First-principles data

Within DFT-HSE06, Al4InP4Sb in I-4 is found to have a crystal density of 3.382 g/cm3, a ⟨dNN⟩ of 2.418 angstrom, an a of 8.983 angstrom, a unit cell dimension c of 5.701 angstrom, a mean In–neighbor distance (4 nearest neighbors) of 2.563 angstrom and a mean Al–neighbor distance (4 nearest neighbors) of 2.443 angstrom.
Within DFT (LDA), Ga2NAs in P3m1 (biaxial ε∥ = -0.5%, (0001) plane) is found to have an electronic DOS in a window of about ±0.2 eV centered on the Fermi energy of 0.136 states/eV per atom, an elastic strain energy of 0.581 meV atom⁻¹ and an average of the two in-plane principal stresses (tension taken as positive) of -1.080 GPa.
Hf4InGa in C2/m was studied in DFT-PBEsol, where its crystal density equals 12.34 g/cm3, its ⟨dNN⟩ equals 2.924 angstrom, its a equals 10.49 angstrom, its b-axis lattice constant equals 3.207 angstrom, its unit cell dimension c equals 7.722 angstrom and its conventional unit-cell parameter β equals 111.5 deg.
Y2SSe2 in Immm (biaxial ε∥ = -1.5%, (100) plane) was studied in DFT-PBEsol, where its calculated band-gap energy equals 0.9 eV.
Within DFT-PBEsol, Ba2La2NaAgS6 in Amm2 is found to have a hole eff. mass (directional harmonic avg.) of 1.304 m_0 and a highest zone-center phonon frequency of the computed cell of 309.5 1/cm.
beta′-MoO3 in P21/c was studied in SOGGA, where its calculated band-gap energy equals 1.3 eV. As measured, MoO3 (Pnma) has an optical gap of 3.05 eV.
Within DFT-r2SCAN, Mg2Sc6C in Fm-3m is found to have an E_f of -0.3 eV atom⁻¹.
SrZnOTe in P63mc (-1.5% biaxial strain in the (10-10) plane) was studied in DFT-r2SCAN, where its elastic strain energy equals 3.077 meV atom⁻¹ and its average of the two in-plane principal stresses (tension taken as positive) equals -1.429 GPa.
InVO4-V (biaxial ε∥ = +1.5%, (100) plane) was studied in PET-OMat-S (machine-learned potential), where its elastic strain energy equals 3.673 meV atom⁻¹ and its average of the two in-plane principal stresses (tension taken as positive) equals 3.384 GPa.
Within DFT-PBEsol, MgCd2ZnTe4 in Amm2 is found to have a transverse sound velocity vt of the polycrystalline aggregate of 1.686 km/s and a ΘD (elastic) of 176.9 K.
WSTe in P-3m1 was studied in SOGGA, where its electronic DOS in a window of about ±0.2 eV centered on the Fermi energy equals 0.325 states/eV per atom.
In2Al2As3Bi in R3m was studied in DFT-r2SCAN, where its electronic DOS in a window of about ±0.2 eV centered on the Fermi energy equals 0.083 states/eV per atom.
SbRuO3 in R3c was studied in SOGGA11, where its mean atomic volume equals 11 A^3/atom.
Sr2Sn in Fm-3m was studied in PET-OMat-S (machine-learned potential), where its bulk modulus B0 equals 24 GPa.
Cd3Hg2S4Se in R3m was studied in SG4, where its mean atomic volume equals 26 A^3/atom.
Within DFT-r2SCAN, RbAg2AuS2 in C2/m (+1.6% biaxial strain in (010), no Poisson relaxation) is found to have a softest optical mode frequency at q = 0 (negative if unstable) of 42.93 1/cm, a mean electronic dielectric constant ε∞ of 4.698 and a n∞ (orientational average) of 2.167.
Within DFT-PBEsol, Pd2Ag2Ga in Fmmm (remark: doubtful) is found to have a unit cell dimension c of 18.25 angstrom.
HfTa2O7 in Pa-3 was studied in DFT-PBEsol, where its electron effective mass m* equals 0.73 m_0.
Co8B3C in P422 was studied in DFT-PBEsol, where its E_f equals -0.1 eV atom⁻¹.
Within PET-OMAD-S (machine-learned potential), Mg4ZnO5 in R-3m (+1.6% biaxial strain in the (0001) plane) is found to have a Tr(κL)/3 at room temperature of 9.162 W/m-K, a κL perpendicular to c at room temperature of 10.87 W/m-K, a κL,c(300 K) of 5.753 W/m-K and an isotropic average of the lattice thermal conductivity tensor at room temperature in the absence of isotopic disorder of 9.509 W/m-K.
InGa3Al2P6 in Cm was studied in DFT-PBEsol, where its hole eff. mass (directional harmonic avg.) equals 0.258 m_0, its GH equals 45.77 GPa, its Young's modulus (Voigt–Reuss–Hill average) equals 115.7 GPa, its isotropic Poisson ratio (VRH) equals 0.264 and its empirically estimated Vickers hardness equals 6.911 GPa.
NaN3 in C2/m was studied in r2SCAN+D3(BJ), where its static relative permittivity equals 4. As measured, NaN3 (R-3m) has a static permittivity of 6.4.
antifluorite Be2Si was studied in DFT (LDA), where its E_f equals 0.2 eV atom⁻¹.
Within DFT-HSE06, NbRu5 in P-62m is found to have a mean atomic volume of 14 A^3/atom.
RbIO3 in Pmn2_1 was studied in GW (G0W0 from r2SCAN), where its calculated band-gap energy equals 4.0 eV. Measurements on RbIO3 (R3m) find an optical gap of 4.0 eV (at an unstated temperature).
Within rVV10, V2O5 in P-1 (+1% uniaxial strain along [100]) (remark: without LO-TO splitting) is found to have a highest Γ-point phonon frequency of 979 1/cm. In experiments on unstrained V2O5 (layered V2O5 (PDF 41-1426), Pmmn), the highest zone-centre phonon is 996 cm⁻¹ (powder, operando Raman spectroscopy).
Ag5Cu in P4/mmm was studied in PET-OMat-S (machine-learned potential) (remark: without LO-TO splitting), where its highest Γ-point phonon frequency equals 179 1/cm.
Within DFT-r2SCAN, BeCdO2 in I-42d (at 12 gigapascals) is found to have a relative volume variation of -7.209 %.
Ga4TeSeS2 in Cm (biaxial ε∥ = +1%, (100) plane) was studied in HSE06+D3(BJ), where its mean atomic volume equals 24 A^3/atom.
RbSiH2 in C2 (biaxial ε∥ = +1%, (100) plane) was studied in HSE03, where its calculated band-gap energy equals 2.7 eV.
Within rev-vdW-DF2, CdI2-type SiS2 (uniaxial strain ∥ [11-20]: +1%) is found to have an elastic strain energy of 0.994 meV atom⁻¹ and a uniaxial stress σ (positive in tension) of 1.810 GPa.
Within DFT-HSE06, D022 TaNi3 in I4/mmm (-2.4% biaxial strain in the (100) plane) is found to have a calculated band-gap energy of 0.0 eV.